Calculations on Pt2Se3 in R-3m with r²SCAN+D3(BJ) yield a ΔEf of -0.41 eV per atom.
With r²SCAN-L, we obtain for Ca3Y2MoO9 in P-3m1 (remark: doubtful: it includes the strain energy of another functional's geometry) a ΔEf of -2.92 eV per atom.
Experiment gives Co2 Ga1 Mn1 (Fm-3m) a formation enthalpy of -120 kJ/mol (powder, 298 K, high-temperature direct synthesis calorimetry). With PET-OMat-S (machine-learned potential), we obtain for Co2 Ga1 Mn1 in Pm-3m, cubic a ΔEf of -0.21 eV per atom.
With MACE-MPA-0 (machine-learned potential), we obtain for Ba1 H1 Na1 O1 in P4/nmm, tetragonal a ΔEf of -1.38 eV per atom.
Calculations on In2 Mg3 Si3 in Immm, orthorhombic with PET-OMAD-S (machine-learned potential) yield a ΔEf of 0.04 eV per atom.
With r²SCAN+rVV10, we obtain for Ir2 Ta1 in Fd-3m, cubic a ΔEf of -0.23 eV per atom.
Calculations on C2H6IP in Pbca, orthorhombic with LDA (remark: doubtful: it includes the strain energy of another functional's geometry) yield a ΔEf of -0.24 eV per atom.
With LDA, we obtain for Ag6 La1 Si2 in P4/mmm, tetragonal a ΔEf of -0.26 eV per atom.
With r²SCAN+rVV10, we obtain for Cl3 H4 N1 Pb1 in R3, rhombohedral a ΔEf of -0.91 eV per atom.
Calculations on ScRu2P2 in I4/mmm with r²SCAN+rVV10 (remark: doubtful: it includes the strain energy of another functional's geometry) yield a ΔEf of -1.05 eV per atom.
Calculations on Ge1 Ni2 Si1 Zr1 in I4mm, tetragonal with LDA (remark: doubtful: it includes the strain energy of another functional's geometry) yield a ΔEf of -0.78 eV per atom.
Experimentally, KF2H (I4/mcm) has a formation enthalpy of -219.98 kcal/mol (298 K). With SevenNet-0 (machine-learned potential), we obtain for KF2H in R-3m a ΔEf of -2.29 eV per atom.
With r2SCAN, we obtain for Bi2 O8 Sb1 Ta1 in P2/c, monoclinic a ΔEf of -1.80 eV per atom.
With rMS-RPBEl, we obtain for Al8 Hf1 Ti3 in Cm, monoclinic (remark: doubtful: it includes the strain energy of another functional's geometry) a ΔEf of -0.42 eV per atom.
Calculations on Al1 Ta2 W1 in P4/mmm, tetragonal with r2SCAN yield a ΔEf of -0.15 eV per atom.
With HSE06, we obtain for MgHgSe2 in I-42d a ΔEf of -0.86 eV per atom.
Calculations on As1 Ga1 O3 in R3m, rhombohedral with MACE-MPA-0 (machine-learned potential) yield a ΔEf of -1.61 eV per atom.
With r²SCAN+D3(BJ), we obtain for S5 Ta1 Te3 W3 in Pm, monoclinic a ΔEf of -0.69 eV per atom.
With PBEsol, we obtain for Au3 Cu3 Pt2 in Pm, monoclinic (Pm configuration, 33% heteroatomic pairs) a ΔEf of -0.03 eV per atom.
Calculations on Au2 Pd1 Sn4 in R-3m, rhombohedral with r²SCAN-L (remark: doubtful: it includes the strain energy of another functional's geometry) yield a ΔEf of -0.15 eV per atom.
Calculations on Fe2 Hf1 Mg4 Rh8 Zr1 in I4/mmm, tetragonal with LDA (remark: doubtful: it includes the strain energy of another functional's geometry) yield a ΔEf of -0.50 eV per atom.
With OFR2, we obtain for Fe1 Mn1 W1 Zn1 in F-43m, cubic a ΔEf of 0.09 eV per atom.
Calculations on N9 O1 Si5 Y3 in Pbcm, orthorhombic with HSE06 yield a ΔEf of -1.66 eV per atom.
Calculations on ZnZrO3 in R3c with PBEsol yield a ΔEf of -2.64 eV per atom.
When Co3 Mo1 (P63/mmc) is measured, the formation enthalpy is -21.2 kJ/mol (298 K, solid-electrolyte emf data). Calculations on Co3 Mo1 in I4/mmm, tetragonal with PBEsol yield a ΔEf of -0.03 eV per atom.
With r2SCAN, we obtain for Co5 Ge1 in P-3m1, trigonal a ΔEf of -0.02 eV per atom.
Calculations on Ag2 Ge1 Hg1 Se1 Te3 in Aem2, orthorhombic (Cm configuration, 42% heteroatomic pairs) with MS-PBEl (remark: doubtful: it includes the strain energy of another functional's geometry) yield a ΔEf of -0.13 eV per atom.
Calculations on V4 W1 in R-3m, rhombohedral with MACE-MPA-0 (machine-learned potential) yield a ΔEf of -0.04 eV per atom.
Calculations on Pd1 Rh4 Si2 in R-3m, rhombohedral with RPA@r²SCAN yield a ΔEf of -0.43 eV per atom.
Calculations on Fe1 Mn2 N1 Pd1 in P4/mmm, tetragonal with TM (remark: doubtful) yield a ΔEf of -0.23 eV per atom.
With r2SCAN, we obtain for Au1 Sb1 Sn1 in F-43m, cubic a ΔEf of 0.03 eV per atom.
Calculations on In2SnGeGa2Se6 in Amm2 with HSE06 yield a ΔEf of -0.34 eV per atom.